Simulation summary

[r2SCAN] tetragonal Mg2NaCsP2 (P4mm, #99): calculated E_gap = 1.56 eV
[TPSS] orthorhombic Li3NaK8P4 (Imm2, #44): calculated E_gap = 0.65 eV
[LDA] orthorhombic HgAg2GeO4 (Ama2, #40): calculated E_gap = 0.00 eV
[r2SCAN] trigonal TaTiYO6 (P-31c, #163): calculated E_gap = 3.85 eV
[PBEsol+D3(BJ)] tetragonal ZnPbS2 (P4/mmm, #123): calculated E_gap = 0.00 eV
[HSE06] hexagonal Cu5Hg (P-62m, #189): calculated E_gap = 0.00 eV
[HSE06+D3(BJ)] tetragonal ZnSeO4 (I4_1/a, #88), +0.75% axial strain in the [100] direction: calculated E_gap = 4.10 eV
[HSE06+D3(BJ)] C5H4N2O2 (P21/m): calculated E_gap = 4.41 eV
[r2SCAN] orthorhombic SrB2O4 (Cccm, #66), same cell size and shape as CaB2O4: calculated E_gap = 6.29 eV
[TPSS] InSb, +1.6% (110) biaxial strain: calculated E_gap = 0.00 eV [lab value: unstrained InSb (zincblende, F-43m): band gap 0.18 eV (298 K)]
[HSE06] cubic FeMnRb2C6N6 (Fm-3m, #225), +0.5% axial strain in the [111] direction (remark: doubtful): calculated E_gap = 2.41 eV
[GW (G0W0 from PBE)] Ba2HfO4 (I4/mmm), +1% biaxial strain in the (110) plane: calculated E_gap = 4.73 eV
[PBEsol] monoclinic Co5RuMoW (C2, #5), -2.4% axial strain in the [010] direction: calculated E_gap = 0.00 eV
[PBEsol] tetragonal Pd6SiSb (P4/mmm, #123): calculated E_gap = 0.00 eV
[LC-ωPBE] orthorhombic SnSrO3 (Imma, #74): calculated E_gap = 9.04 eV [lab value: SnSrO3 (Pnma): band gap 4.0 eV (approximate value)]
[optPBE-vdW] Sc2Ga3 (Immm): calculated E_gap = 0.00 eV
[r2SCAN] tetragonal ZnNa2SiS4 (I-4, #82), under 2 GPa pressure: calculated E_gap = 3.97 eV
[optB88-vdW] BaCu6As2 (P4/mmm): calculated E_gap = 0.00 eV
[HSE06] trigonal Li2ErLaSi2 (P-3m1, #164), same cell size and shape as LaErCu2Si2: calculated E_gap = 0.00 eV
[PBEsol0] stannite SnCdCu2Se4 (I-42m, #121): calculated E_gap = 1.13 eV [lab value: band gap 0.89 eV]
[HSE06] monoclinic Al5ScIn2N8 (Cm, #8): calculated E_gap = 3.21 eV
[HSE06] HfPd2Se6 (C2/m): calculated E_gap = 0.30 eV
[AM05+U+SOC] LaCu2Ga2 (P4/nmm): calculated E_gap = 0.00 eV
[r2SCAN] SrB2PbO6 (R-3), -1.5% biaxial strain in the (0001) plane: calculated E_gap = 2.55 eV